Calculated properties

1. K₂ClBr (R-3m): PET-MAD-S 1.6 (machine-learned potential) V/N 33.5 A^3/atom
2. ScTaGe4 (F222): DFT-PBE V/N 17.2 A^3/atom
3. ScCu₂InO₄ (P-3m1): MACE-MPA-0 (machine-learned potential) V/N 13.7 A^3/atom
4. PdAu (R-3m): PET-MAD-S 1.6 (machine-learned potential) V/N 16.3 A^3/atom
5. InGa₃O₆ (R3): MACE-MPA-0 (machine-learned potential) V/N 10.7 A^3/atom
6. CrB (Cmcm): MACE-MPA-0 (machine-learned potential) V/N 8.2 A^3/atom [experimental value: volume = 8.50 Å³/atom (diffraction)]
7. CuAu-I AlGaAs₂: MACE-MPA-0 (machine-learned potential) V/N 23.6 A^3/atom
8. face-centered cubic Au: EAM (force field) V/N 17.0 A^3/atom [experimental value: volume = 16.96 Å³/atom (diffraction)]
9. Al₂NP (Pmc2₁): DFT-PBE V/N 15.0 A^3/atom
10. fcc Ru: DFT-PBE V/N 14.0 A^3/atom [experimental value: Ru (P63/mmc): volume = 13.57 Å³/atom (diffraction)]
11. W₃Zr₂Si₄ (C2/m): DFT-r2SCAN V/N 15.8 A^3/atom
12. ScInN₂ (P4/mmm): DFT-PBE V/N 12.3 A^3/atom
13. GePbCSn (R3m): PET-OMAD-S (machine-learned potential) V/N 23.3 A^3/atom
14. NbMo (Cmmm): DFT-PBE V/N 16.8 A^3/atom
15. InGa₃Se₄ (P2₁/m): PBE+D3(BJ) V/N 25.7 A^3/atom
16. costibite CoSbS (Pmn2₁): DFT-PBE V/N 17.3 A^3/atom [experimental value: volume = 17.15 Å³/atom (diffraction)]
17. PbCaH₄ (Pmn2₁): DFT-PBEsol V/N 12.4 A^3/atom
18. MoSi (P2₁3): SevenNet-0 (machine-learned potential) V/N 14.6 A^3/atom
19. Sb4Se3Te3 (C2/m): PBE+D3(BJ) V/N 28.9 A^3/atom
20. GeBiSbSe₄ (R3m): rev-vdW-DF2 V/N 26.6 A^3/atom
21. AgAl (R-3m): PET-MAD-S 1.6 (machine-learned potential) V/N 16.5 A^3/atom
22. Ga₄TeSeS₂ (Pm): DFT-PBEsol (remark: doubtful) V/N 25.5 A^3/atom
23. VW₂Si₆ (C2/m): DFT-PBEsol V/N 13.1 A^3/atom
24. ThCoGa₄ (Cmcm): MACE-MPA-0 (machine-learned potential) V/N 17.9 A^3/atom